Calculated properties

Formula  Symmetry  System  experimental value  Method  Remark  Result
tetragonal Cu2GeMnS4  I-42m  +1% (001) biaxial strain  unstrained Cu2GeMnS4 (Pmn21): ordered moment 4.3 μB (for Mn, neutron diffraction)  rVV10  -  electronic density of states near the Fermi level (within about 0.2 eV) 0.125 states/eV per atom; spin polarization near EF 18.29 %; maximum local spin moment 4.107 Bohr magnetons; E(ε) − E(0) 0.953 meV per atom; avg. in-plane stress (+ = tension) 0.813 GPa
hexagonal Cr3N5Nb2  P-6m2  -  -  DFT-LDA  -  electronic density of states near the Fermi level (within about 0.2 eV) 0.697 states/eV per atom
HfSnZnN  Cmcm  -  -  rVV10  -  electronic density of states near the Fermi level (within about 0.2 eV) 0.287 states/eV per atom
ScPt6Ag  P4/mmm  -0.8% biaxial strain in the (001) plane  -  r2SCAN-L  -  electronic density of states near the Fermi level (within about 0.2 eV) 0.970 states/eV per atom; E(ε) − E(0) 1.794 meV per atom; avg. in-plane stress (+ = tension) -2.031 GPa
tetragonal BaLaO6Ti2  P4/mmm  P = 5 GPa  -  BLYP  -  electronic density of states near the Fermi level (within about 0.2 eV) 0.267 states/eV per atom
K2NiBr4  I4/mmm  -  -  AM05  -  electronic density of states near the Fermi level (within about 0.2 eV) 0.278 states/eV per atom; spin polarization near EF 12.69 %; maximum local spin moment 0.264 Bohr magnetons
monoclinic Hf4N5  C2/m  -  -  r2SCAN meta-GGA  -  electronic density of states near the Fermi level (within about 0.2 eV) 0.171 states/eV per atom
monoclinic AgBi2SnTe4  P2/m  -  -  WC  -  electronic density of states near the Fermi level (within about 0.2 eV) 0.599 states/eV per atom
RuPd3Pt2Si3  Amm2  -  -  r2SCAN meta-GGA  -  electronic density of states near the Fermi level (within about 0.2 eV) 0.479 states/eV per atom; Voigt–Reuss–Hill shear modulus 51.36 GPa; VRH Young's modulus 141.9 GPa; Hill-averaged Poisson ratio 0.382; polycrystalline longitudinal elastic wave velocity vl 4.831 km s⁻¹; polycrystalline shear wave velocity 2.111 km s⁻¹
orthorhombic AlCo2Sc2  Immm  -  -  OFR2  -  electronic density of states near the Fermi level (within about 0.2 eV) 0.813 states/eV per atom
tetragonal Au3LaLi2  P4/mmm  -  -  HSE06 hybrid DFT  -  electronic density of states near the Fermi level (within about 0.2 eV) 0.388 states/eV per atom
monoclinic Al5Cu3IrRu  Cm  -  -  GGA-PBEsol  -  electronic density of states near the Fermi level (within about 0.2 eV) 0.317 states/eV per atom
cubic F6TiY  Fm-3m  -  -  r2SCAN meta-GGA  -  electronic density of states near the Fermi level (within about 0.2 eV) 0.931 states/eV per atom; spin polarization near EF 100 %; maximum local spin moment 0.901 Bohr magnetons
Nb4Mo3Ni2  P-3m1  -  -  DFT-LDA  -  electronic density of states near the Fermi level (within about 0.2 eV) 1.140 states/eV per atom
tetragonal Al3MnNi2  P4/mmm  -  -  GGA-PBEsol  not the ground state  electronic density of states near the Fermi level (within about 0.2 eV) 0.448 states/eV per atom; spin polarization near EF -17.75 %; Voigt–Reuss–Hill shear modulus 83.28 GPa; VRH Young's modulus 213.2 GPa; C11 259.5 GPa; C12 99.55 GPa
orthorhombic PSc2Se  Pmmn  +0.75% (001) biaxial strain  -  r2SCAN+SOC  -  electronic density of states near the Fermi level (within about 0.2 eV) 0.342 states/eV per atom
cubic InPd3  Pm-3m  under uniaxial strain of +0.8% in the [111] direction  -  r2SCAN meta-GGA  -  electronic density of states near the Fermi level (within about 0.2 eV) 0.757 states/eV per atom; average vF 3.689 10⁵ m/s; E(ε) − E(0) 0.535 meV per atom; uniaxial tensile stress (negative in compression) 1.385 GPa
monoclinic Mn2Ni6Pd  C2/m  -  -  AM05  -  electronic density of states near the Fermi level (within about 0.2 eV) 1.436 states/eV per atom; spin polarization near EF -24.24 %; maximum local spin moment 3.370 Bohr magnetons
tetragonal Au5In  P4/mmm  -  -  r2SCAN+rVV10  -  electronic density of states near the Fermi level (within about 0.2 eV) 0.331 states/eV per atom
Ru2Nb2C3  C2/m  +2% biaxial strain in the (010) plane  -  OFR2  -  electronic density of states near the Fermi level (within about 0.2 eV) 0.406 states/eV per atom
cubic SnTi3  Pm-3m  under +1.12% shear between [110] and [001]  -  HISS  -  electronic density of states near the Fermi level (within about 0.2 eV) 0.803 states/eV per atom; E(ε) − E(0) 0.634 meV per atom; shear stress component 1.158 GPa
tetragonal BiIn  P4/nmm  uniaxially strained by +2% along [110], zero transverse strain  -  DFT-LDA  doubtful: the k-mesh, or the interpolation on it, may be too coarse  electronic density of states near the Fermi level (within about 0.2 eV) 0.277 states/eV per atom; average vF 5.658 10⁵ m/s
trigonal Cl6CoNi  P-31m  -  -  r2SCAN+rVV10  -  electronic density of states near the Fermi level (within about 0.2 eV) 0.464 states/eV per atom; spin polarization near EF 99.38 %; maximum local spin moment 1.014 Bohr magnetons
tetragonal Ag2Al3CoMo2  P4mm  -  -  HSE06 hybrid DFT  -  electronic density of states near the Fermi level (within about 0.2 eV) 0.390 states/eV per atom; spin polarization near EF -5.01 %; maximum local spin moment 2.392 Bohr magnetons